DFT results

With optB88-vdW, we obtain for ZnGaAlS4 in #82 (under 1 GPa pressure) a hole eff. mass (directional harmonic avg.) of 0.743 m0. Experimentally, unstrained Nb2O5 (orthorhombic, Pbam) has a band gap of 3.5 eV. With HSE, we obtain for R-Nb2O5 in C2/m (-2% biaxial strain in the (010) plane) a calculated Eg (direct) of 4.465 eV, a hole eff. mass (directional harmonic avg.) of 1.836 m0, a strain energy per atom of 11.31 meV atom⁻¹ and a direction-averaged in-plane stress σip (positive for tension) of -6.562 GPa. With LDA, we obtain for Sb2AsS2 in #12 an average DOS within approximately ±0.2 eV of the Fermi level of 0.034 states/eV per atom. With LDA, we obtain for Ti4GaC2S in #187 an average DOS within approximately ±0.2 eV of the Fermi level of 0.292 states/eV per atom. Calculations on ordered In0.8Al0.2P0.2Sb0.8 in #160 with GGA-PBEsol yield a formation enthalpy of -0.09 eV atom⁻¹. Calculations on BeZn3SeTe3 in #38 with HSE yield a calculated band gap Eg of 2.08 eV. With HSE, we obtain for Pb2SnTiO6 in #160 a calculated band gap Eg of 3.81 eV. With LDA, we obtain for Ti3CrTe6 in #148 (remark: doubtful: the run may have ended in a false, metastable or unconverged electronic or spin state) a volume per atom of 22.4 Å³/atom. With GGA-PBEsol, we obtain for a 2D sheet of NbSe2Cl2 (uniaxially strained in-plane by +2%, normal to a shortest lattice vector) an average electron effective mass of 1.94 m0. With r²SCAN+D3(BJ), we obtain for stibnite diantimony trisulfide (+1.5% [001] uniaxial strain) an average electron effective mass of 0.43 m0. With GGA-PBEsol, we obtain for ScHfSn in #129 an average DOS within approximately ±0.2 eV of the Fermi level of 0.666 states/eV per atom. With MVS, we obtain for HoFe3Zn2 in P6/mmm a magnetic moment per atom of 1.80 μB/atom. With PET-OMAD-S (machine-learned potential), we obtain for ordered Ge0.75Sn0.25S0.75Te0.25 in #38 a lowest ω_opt(Γ) (< 0 if imaginary) of -67.42 cm⁻¹. With SevenNet-0 (machine-learned potential), we obtain for Nd3Pt2In3 in #189 a lowest ω_opt(Γ) (< 0 if imaginary) of 56.06 cm⁻¹. Calculations on TiCoBi in #216 with GGA-PBEsol (remark: without LO-TO splitting) yield a maximum zone-center phonon frequency (no LO-TO splitting) of 241 cm⁻¹. Calculations on ordered Ta0.5Nb0.5C in #164 with r²SCAN yield a unit-cell edge length a of 3.698 Å, a unit cell dimension c of 8.862 Å, a mass density of 9.427 g cm⁻³, a nearest-neighbor distance averaged over all atoms of 2.135 Å, a shortest C–neighbor distance in the first coordination shell of 2.135 Å and a maximum first-shell bond length around carbon of 2.230 Å. Calculations on ScCr2AlO6 in #146 with CHGNet 0.3.0 (machine-learned potential) (remark: without LO-TO splitting) yield a maximum zone-center phonon frequency (no LO-TO splitting) of 625 cm⁻¹. Calculations on W2Co3NiSi6 in #160 with mBEEF yield an average DOS within approximately ±0.4 eV of the Fermi level of 0.450 states/eV per atom. Calculations on Ru6PtNi2 in #164 with TASK yield an average DOS within approximately ±0.2 eV of the Fermi level of 1.173 states/eV per atom. With OFR2, we obtain for Rb2SrF2I2 in #139 an average electron effective mass of 0.37 m0. With PET-OMat-S (machine-learned potential), we obtain for ReRuIr4 in #10 a lowest ω_opt(Γ) (< 0 if imaginary) of 85.05 cm⁻¹. In the lab, unstrained KAuCl4 (P21/c) shows a volume of 27.61 Å³/atom (diffraction). Calculations on potassium chloroaurate (KAuCl4) in #14 (+1.6% [010] uniaxial strain) with GGA-PBEsol yield a volume per atom of 28.1 Å³/atom. With MS0, we obtain for Ta2MnFeIr2Al2 in P-4m2 a magnetic moment per atom of 0.12 μB/atom. Calculations on Cd3Sn2Se2Te3 in #12 (+1.5% biaxial strain parallel to (001)) with GGA-PBEsol yield an average DOS within approximately ±0.2 eV of the Fermi level of 0.151 states/eV per atom, a strain energy per atom of 2.859 meV atom⁻¹ and a direction-averaged in-plane stress σip (positive for tension) of 1.173 GPa.